Simulation summary

## orthorhombic MnFeP [Pnma]
DFT (r2SCAN) results
atomic volume: 11.6 Å^3/atom

## NaLi$_5$O$_3$ [R$\bar{3}$m]
DFT (r2SCAN) results
atomic volume: 9.8 Å^3/atom

## K$_2$Pb$_2$O$_3$ [I2$_1$3]
hybrid DFT (HSE06) results
atomic volume: 22.1 Å^3/atom
measured: volume = 21.31 Å³/atom (diffraction)

## VRh2Pd2 [Cmcm]
DFT (r2SCAN) results
atomic volume: 14.0 Å^3/atom

## ThPtPb [F$\bar{4}$3m]
DFT (r2SCAN) results
atomic volume: 26.9 Å^3/atom

## Cs2CuInCl6 [Cmcm]
r2SCAN+rVV10 results
atomic volume: 26.4 Å^3/atom

## ZrMn$_2$ Laves phase, non-spin-polarized
DFT (r2SCAN) results
atomic volume: 14.0 Å^3/atom

## Na$_2$FeGaO$_4$ [R$\bar{3}$m]
r2SCAN+U results
atomic volume: 10.4 Å^3/atom

## ZnZrN2 [P63mc]
r2SCAN+rVV10 results
atomic volume: 12.2 Å^3/atom

## Pb$_5$Mn$_3$O$_{12}$ [R3]
r2SCAN+U results
atomic volume: 13.4 Å^3/atom

## RbAuTe [Pmma]
r2SCAN+rVV10 results
atomic volume: 35.6 Å^3/atom
measured: volume = 36.20 Å³/atom (diffraction)

## Eu$_2$IF$_3$ [P$\bar{3}$m1]
DFT (r2SCAN) results
atomic volume: 19.9 Å^3/atom

## Lu$_2$N$_2$(CN$_2$)$_3$ [P6/mmm]
r2SCAN+D3 results
atomic volume: 14.1 Å^3/atom

## K$_2$BaTa$_2$O$_7$ [I4/mmm]
DFT (r2SCAN) results
atomic volume: 14.7 Å^3/atom

## Sc$_2$Zr$_2$B$_5$C [P$\bar{3}$m1]
DFT (r2SCAN) results
atomic volume: 11.6 Å^3/atom

## hexagonal Hf2ZnB2 [P-6m2]
DFT (PBE) results
atomic volume: 14.0 Å^3/atom

## SiHF$_3$ [Pnma]
r2SCAN+D4 results
atomic volume: 14.7 Å^3/atom

## tetragonal KPN2 [I-42d]
DFT (r2SCAN) results
atomic volume: 12.4 Å^3/atom

## Na6Sn2Se7 [C2/c]
r2SCAN+rVV10 results
atomic volume: 27.4 Å^3/atom
measured: volume = 28.09 Å³/atom (diffraction)

## TaNb$_4$OsSi$_2$ [I4/mcm]
DFT (PBE) results
atomic volume: 16.7 Å^3/atom

## Li2GeSi [I-4]
DFT (r2SCAN) results
atomic volume: 16.3 Å^3/atom

## D022 HfGa3 [I4/mmm]
DFT (r2SCAN) results
atomic volume: 16.8 Å^3/atom
measured: volume = 17.01 Å³/atom (diffraction)

## LiGa$_2$SbO$_6$ [P1]
r2SCAN+U results
atomic volume: 11.0 Å^3/atom

## ThB2O5 [I41/amd], no spin
DFT (r2SCAN) results
atomic volume: 13.2 Å^3/atom
measured: ThB2O5 (C2/c): volume = 12.59 Å³/atom (diffraction)

## MgCdSe2 [Cmmm]
r2SCAN+rVV10 results
atomic volume: 28.4 Å^3/atom

## BaNiCrF$_7$ [Imma]
DFT (PBE) results
atomic volume: 15.3 Å^3/atom

## KCu3Si4O12 [C2/m]
DFT (r2SCAN) results
atomic volume: 11.8 Å^3/atom

## LaMoC$_2$ [P6$_3$/mmc]
DFT (r2SCAN) results
atomic volume: 14.4 Å^3/atom

## Cs$_2$TaNF$_4$ [P4mm]
r2SCAN+rVV10 results
atomic volume: 22.1 Å^3/atom

## tellurobismuthite (Bi$_2$Te$_3$)
r2SCAN+D4 results
atomic volume: 35.7 Å^3/atom
measured: volume = 33.87 Å³/atom (diffraction)

## Bi2CuO2I3 [C2221]
r2SCAN+rVV10 results
atomic volume: 24.7 Å^3/atom

## Mn$_2$ZrSe$_4$ [Cmmm]
r2SCAN+rVV10 results
atomic volume: 22.4 Å^3/atom